formula	symmetry	case	functional	theoretical band gap [eV]	experiment
CdZnSSe	P3m1	-3.6% uniaxial strain along [0001]	HSE06@PBE	2.40	Cd0.5Zn0.5S0.5Se0.5 (wurtzite, P63mc): band gap = 2.43 eV (film, 300 K, optical transmission)